Crystal  Space group  System  Theory  Remark  Result  experiment
half-Heusler SnNiZr  -  -  PBEsol  -  average volume per atom 18.6 Å³ per atom  volume = 19.04 Å³/atom (diffraction)
MnCrAs2  Pmn21, orthorhombic  ε_biax = +1% in the (100) plane  MACE-MPA-0 (machine-learned potential)  -  strain energy 1.341 meV atom⁻¹; average in-plane stress (tensile positive) 1.390 GPa  -
Mg2Pt2Ga  Immm  -  PET-MAD-S 1.6 (machine-learned potential)  -  formation energy -0.85 eV per atom  -
TaMo2  Cmmm  -  r2SCAN  -  density of states N(E) averaged over approximately EF ± 0.2 eV 0.471 states/eV per atom  -
HgSr2PAs  Cmc21, orthorhombic  -  r2SCAN  -  theoretical bandgap energy 0.50 eV  -
LiNbO3-type TiZnO3  R3c, rhombohedral  [0001] axis strained uniaxially by +3.6%  HSE06  -  theoretical bandgap energy 4.62 eV  unstrained TiZnO3 (R-3): band gap = 3.1 eV
MnPtGa2  P4/mmm  -  WC  not the ground state  density of states N(E) averaged over approximately EF ± 0.2 eV 0.527 states/eV per atom; mean Fermi speed 3.885 10⁵ m/s; spin polarisation of the electronic states near the Fermi level -41.49 %; maximum local spin moment 2.229 Bohr magnetons; MCA energy (positive for easy-axis anisotropy) 0.203 meV atom⁻¹; magneto-crystalline anisotropy energy (MAE) per volume (positive values favour an easy axis) 2.346 MJ/m³  -
SiSe  Cm, monoclinic  in the unit cell of SiTe  HSE06  doubtful  theoretical smallest direct gap 0.958 eV  -